First-principles data

PrO(NO3) [Pcca] by r²SCAN+rVV10 → formation enthalpy -1.84 eV per atom
F2 Mg1 [Pa-3, no. 205] by r²SCAN → formation enthalpy -3.78 eV per atom [measured: F2 Mg1 (P42/mnm): formation enthalpy -1124.2 kJ/mol (298 K)]
Al2 Si1 W9 [P42/mmc, no. 131] by DFT-LDA → TDDFT reflectance at 58.4 nm 35.0 %, TDDFT reflectance at 30.4 nm 0.67 %, TDDFT absorption depth at 58.4 nm 8.1 nm, TDDFT absorption depth at 30.4 nm 17.0 nm
Li2 Mg1 S4 Zr1 [C2/m, no. 12] by r²SCAN → total magnetic moment per atom 0.00 Bohr magnetons per atom
Ag1 Li1 O4 Y2 [C2, no. 5] by r²SCAN → formation enthalpy -2.75 eV per atom
PbHfO3 [R3m] by r²SCAN → cell volume per atom 14.3 Å^3/atom [measured: PbHfO3 (Pbam): volume 14.10 Å³/atom (100 K, diffraction)]
Ba1 N2 Sr1 Zn1 [P4/mmm, no. 123] by r²SCAN+rVV10 → modulus of rigidity 30 GPa, elastic modulus 78 GPa
Ag2 Al1 B1 S4 [I-4, no. 82] by HSE → theoretical energy gap 3.23 eV
LiFeAl2 [P4/mmm] by DFT-LDA → dimensionless spin-fluctuation-mediated repulsion μₛ 0.43
Ba1 Ga1 H6 Na1 [F-43m, no. 216] by r²SCAN → cell volume per atom 12.6 Å^3/atom
O5 Te1 W1 [Pmm2, no. 25] by r²SCAN → total magnetic moment per atom 0.00 Bohr magnetons per atom
F6 Hg3 Ir1 [P-31m, no. 162] by optB86b-vdW (remark: the magnetic order is undecided) → total magnetic moment per atom 0.17 Bohr magnetons per atom
As1 Cl1 Hg2 [P2/m, no. 10] by r²SCAN+D4 → density 7.58 g/cm^3, energy above the lowest-energy combination of other phases 13 meV atom⁻¹
TaNbS6 [Pm] by rev-vdW-DF2 → cell volume per atom 18.1 Å^3/atom
Ag1 K4 Rb1 Sb2 [R-3m, no. 166] by a learned potential, at 300 K with vibrations, on a structure that the potential relaxed and DFT didn't → MLIP atomic volume at 300 K with phonon contributions 37.70 Å^3/atom
NbW2B4 [Immm] by anisotropic Eliashberg theory in PBEsol → anisotropic Eliashberg T_c 3.5 K